DFT results

Crystal & Space group & Case & Functional & Remark & Result & experimental value \\
\hline
enargite-type Cu3PS4 & - & +6.75% shear deformation between [100] and [001] & PBEsol & - & frequency of the lowest Γ-point optical mode (negative values denote imaginary frequencies) 65.28 1/cm & - \\
zincblende InP & - & (001) biaxial strain, ε = +2% & HSE06@PBE & - & theoretical band gap 0.8 eV & unstrained InP (sphalerite, F-43m): band gap = 1.3 eV \\
HfSSe & P21/m & -1.6% [001] uniaxial strain & SevenNet-l3i5+D3(BJ) (machine-learned potential) & - & E_strain 1.832 meV/atom; uniaxial tensile stress (negative in compression) -1.568 GPa & - \\
Ga4Se3S & P3m1 & - & rSCAN & doubtful: it includes the strain energy of another functional's geometry & enthalpy of formation -0.7 eV/atom & - \\
MoTaS2Se2 & P3m1 & - & LDA & - & density of states N(E) averaged over approximately EF ± 0.2 eV 0.427 states/eV per atom & - \\
Ge2As2Te5 & P-3m1 & - & LDA & doubtful: the gap is so narrow that the bands may be inverted & hole effective mass (harmonic mean over directions) 0.044 mₑ & - \\
Ga3P2As & P3m1 & uniaxial strain ∥ [0001]: +2.25%, transverse dimensions constant & PET-OMat-S (machine-learned potential) & - & E_strain 4.948 meV/atom; uniaxial tensile stress (negative in compression) 3.171 GPa & - \\
SnSiO4 & P-6m2 & constrained to the GeSiO4 lattice & r²SCAN & - & nearest-neighbor distance averaged over all atoms 1.590 Å; mean Sn-site bond distance (CN = 4) 1.794 Å & - \\
Cu2SrS2 & I4/mmm & constrained to the BaCu2S2 lattice & r²SCAN & - & nearest-neighbor distance averaged over all atoms 2.586 Å; mean Sr-site bond distance (CN = 8) 3.240 Å & - \\
GaBi2ScO6 & R3 & -0.5% [0001] uniaxial strain & MACE-MPA-0 (machine-learned potential) & - & cell volume per atom 13 Å³ per atom & - \\
Ga5P2AsSb2 & Cm & uniaxial strain ∥ [001]: -4.5%, transverse dimensions constant & PBEsol & doubtful: the gap is so narrow that the bands may be inverted & hole effective mass (harmonic mean over directions) 0.244 mₑ & - \\
Sn3HfO8 & C222 & - & HSE06 & - & theoretical band gap 4.2 eV & - \\
In3GaO6 & R3 & - & RPBE & - & theoretical band gap 1.2 eV & - \\
TiSiC2 & P63mc & - & PBEsol & - & frequency of the lowest Γ-point optical mode (negative values denote imaginary frequencies) 102.9 1/cm & - \\
L10 CuAu & P4/mmm & - & PET-OMAD-S (machine-learned potential) & - & enthalpy of formation -0.1 eV/atom & formation enthalpy = -18 kJ/mol (at 320 K, by liquid tin solution calorimetry) \\
RhCu2 & I4/mmm & - & PBEsol & doubtful & net magnetization 0.0 μ_B/atom & - \\
BiFeSrBaSe6 & F-43m & - & PBE & - & theoretical band gap 0.0 eV & - \\
Ni2CoRu & F-43m & - & r²SCAN & - & net magnetization 1.3 μ_B/atom & - \\
FeCo2Ni & Cmmm & -1.5% biaxial strain in the (001) plane, other dimensions held & LDA & - & density of states N(E) averaged over approximately EF ± 0.2 eV 0.919 states/eV per atom; mean Fermi speed 2.972 10⁵ m/s; spin polarisation in the vicinity of the Fermi level -68.28 %; largest local magnetic moment (spin contribution) 2.651 μ_B & - \\
WSnO5 & Amm2 & - & HSE06 & - & theoretical band gap 1.2 eV & - \\
TiSiO4 & R-3m & pressurized to 8 GPa & SevenNet-l3i5 (machine-learned potential) & - & cell volume per atom 19 Å³ per atom & - \\
Y3Sc4N7 & R-3m & R-3m order with 43% unlike pairs & PBEsol & - & cell volume per atom 12 Å³ per atom & - \\
Mo2NbTa & C2/m & - & PBEsol & - & mean Mo-site bond distance (CN = 8) 2.768 Å & - \\
Zn3P2 & Ia-3 & +1% biaxial strain in the (001) plane & PBE & - & volumetric mass density 4.508 g/cm³; nearest-neighbor distance averaged over all atoms 2.385 Å; shortest Zn–neighbor distance in the first coordination shell 2.370 Å; distance from Zn to its farthest first-shell neighbor 2.732 Å; strain component in the direction normal to (001) -0.968 % & unstrained Zn3P2 (tetragonal, P42/nmc): density = 4.55 g/cm³ (286 K) \\